[HSE06] NaCl-type NaBr(110), 4.2 Å film: EA = 2.0 eV; vs measured: NaBr (Fm-3m): electron affinity = 0.4 eV (experimental parameter quoted from the review by Poole et al.)
[r²SCAN] ordered Cd₀.₈Zn₀.₂Te(112̄0) (R3m), 9.1 Å film: EA = 3.6 eV
[SCAN] rutile GeO₂(001) (P4₂/mnm), 7.3 Å film: EA = 6.7 eV
[r²SCAN] BaAgBi intermetallic (P6₃/mmc), (112̄0) surface, 9.8 Å film: EA = 3.0 eV
[PBEsol] scandium aluminum oxide ScAlO₃ (R3m), (112̄0) surface, 9.6 Å film: EA = 2.4 eV
[PBE0@PBE] ordered In₀.₅Al₀.₅Sb(112̄0) (R3m), 4.5 Å film: EA = 3.2 eV
[r2SCAN+D3(BJ)] diamond-cubic Ge (Fd-3m), (001) surface, 8.5 Å film, hydrogen-capped: EA = 3.3 eV
[PBEsol] InAl₂N₂As(112̄0) (P3m1), 5.2 Å film: EA = 4.7 eV
[rSCAN] niobium phosphide NbP (I4₁md), (110) surface, 8.2 Å film: EA = 4.0 eV
[r²SCAN] AlN (F-43m), (110) surface, 15.6 Å film: EA = 2.5 eV; vs measured: AlN (phase not stated): electron affinity = 1.9 eV (clean surface, approximate)
[PBE+U] rubidium sodium cobalt fluoride Rb₂NaCoF₆ (Fm3̄m), (110) surface, 6.1 Å film: EA = 4.7 eV
[PBE] ordered GaTe₀.₅Se₀.₅, 2D slab (remark: doubtful): EA = 3.7 eV
[r2SCAN+D4] gamma-GaSe, 2D slab, 2 layers: EA = 3.6 eV; vs measured: GaSe (phase not stated): electron affinity = 3.35 eV
[PBEsol] ordered Mg₀.₅Cd₀.₅S₀.₅Se₀.₅(112̄0) (P3m1), 12.5 Å film: EA = 4.1 eV
[r²SCAN] Rb₂SiF₆(110) (Fm3̄m), 6.1 Å film: EA = 0.8 eV
[PBE+D3(BJ)] 2H-WSSe, 2D slab, 3 layers (remark: doubtful): EA = 3.3 eV
[HSE06] Li₂HOI(001) (Pnma), 9.9 Å film: EA = 1.8 eV
[PW91] AlBN₂(010) (Pmc2₁), 20.1 Å film: EA = 3.2 eV
[PBE0@PBE] BiSbTe₃ (P2/m), 2D slab, 1 layer: EA = 3.8 eV
[r²SCAN] α-PtO2 (P-3m1), sheet, 2 layers: EA = 5.4 eV
[PBEsol] gallium arsenide GaAs, film, in (101̄0) orientation,, about 10 Å thick, with Sb for the outermost As: EA = 4.0 eV
[LAK] Pb2SSe (R-3m), (11-20) surface, 8.5 Å film: EA = 3.2 eV
[PBEsol] ordered Bi₂Te₀.₅S₂.₅, 2D slab: EA = 5.4 eV
[PBE] ordered TaAs₀.₅P₀.₅(010) (Imm2), 3.4 Å film: EA = 4.7 eV
[PBEsol] stishovite (SiO₂), (101) surface, 11.3 Å film: EA = 3.2 eV; vs measured: SiO2 (amorphous): electron affinity = 0.9 eV (300 K, approximate)
[PBE] SrCd2Sb2 (P-3m1), (11-20) surface, 9.6 Å film: EA = 3.4 eV
[PBE] TiBrCl(100) (P4/nmm), 9.2 Å film: EA = 3.4 eV
[PBE] Ge2N2O (Cmc21), (010) surface, 5.8 Å film: EA = 4.7 eV
[rev-vdW-DF2] orthorhombic PdS2 (Pbca), sheet, 3 layers: EA = 4.8 eV
[revTPSS] magnesium tin oxide Mg₂SnO₄ (Pbam), (010) surface, 14.7 Å film: EA = 3.5 eV
[PBE+D3(BJ)] ordered In₀.₅Ga₀.₅S₀.₅Se₀.₅ (R3m), 2D slab, 3 layers (remark: doubtful): EA = 4.7 eV
[PBEsol] wurtzite AlP(101̄0) (P6₃mc), 16.7 Å film: EA = 4.0 eV